Calculated properties

crystal, space group, case, method, remark, computed minimum direct band gap [eV], measured
SnO2, "P3221, #154", -, HSE06, -, 3.435, SnO2 (P42/mnm): band gap = 3.5 eV (n-type electrode)
ordered PbS0.75Se0.25, "Pmmm, #47", -, r²SCAN, -, 0.641, -
B20 RuGe, P213, -, rev-vdW-DF2, doubtful: the gap is so narrow that the bands may be crossed or inverted, 0.261, "band gap = 0.15 eV (B20 cubic, ceramic, electrical resistivity)"
Ge2Bi2STe4, "Cm, #8", -, PBE, -, 0.261, -
In2Ga3P3As2, Cm, "-2.25% biaxial strain in the (100) plane, other dimensions held", HSE06@PBE, -, 1.437, -
MgGeN2, "P3m1, #156", (0001) plane strained biaxially by +1.6%, GW (G₀W₀@PBE), -, 0.755, "MgGeN2 (Pna21): band gap = 4.28 eV (film, optical transmittance)"
CSi3O8, P3m1, -, AM05, -, 4.716, -
Y3AlO6, "R3, #146", uniaxial strain ε = -3.6% along [11-20], HSE06@PBE, -, 6.650, -
HfSiO4, P2, -, HSE06@PBE, -, 6.418, -
monoclinic HfO2, "P21/c, #14", "(001) plane strained biaxially by +1.5%, remaining dimensions unchanged", HSE06@PBE, -, 5.936, "unstrained HfO2 (monoclinic, P21/c): smallest direct gap = 5.61 eV (powder, 300 K, diffuse reflectance)"
trigonal Te, "P3121, #152", (0001) plane strained biaxially by +2%, HSE06, -, 0.821, "unstrained Te (hexagonal, P3121): band gap = 0.34 eV"
Ca3PSb, "Pmm2, #25", (010) plane strained biaxially by -2.25%, HSE06@PBE, -, 0.750, -
Al5C3N, "P63/mmc, #194", -, PBE0@PBE, -, 3.822, -
inverse spinel MgGa2O4, "Imma, #74", -, PBEsol, -, 2.689, -
YAlSi2O7, "C2/m, #12", -, BLYP, -, 4.997, -
TiO2, P3221, +0.75% biaxial strain in the (0001) plane, PBEsol, -, 3.459, "unstrained TiO2 (anatase, I41/amd): smallest direct gap = 3.5 eV"